DFT results

| formula | space group | case | method | volume [Å³/atom] | experiment |
|---|---|---|---|---|---|
| La2AlN3 | No. 36 | spin polarization neglected | r²SCAN | 16.2 | - |
| NaSr5Ti4V2N12 | P4mm | - | GGA-PBEsol | 13.8 | - |
| Sc4Se5 | P-1 | - | r2SCAN+rVV10 | 21.9 | - |
| ScCr2N2 | No. 166 | - | r²SCAN | 11.1 | - |
| FeTiO3F | No. 9 | - | r2SCAN+U | 10.8 | - |
| WMo2N6 | No. 194 | - | r²SCAN | 9.5 | - |
| BaGe2 | P-3m1 | - | r2SCAN+rVV10 | 27.5 | BaGe2 (I41/amd): volume = 27.93 Å³/atom (diffraction) |
| In2SbSe5 | C2/m | - | r2SCAN+rVV10 | 28.4 | - |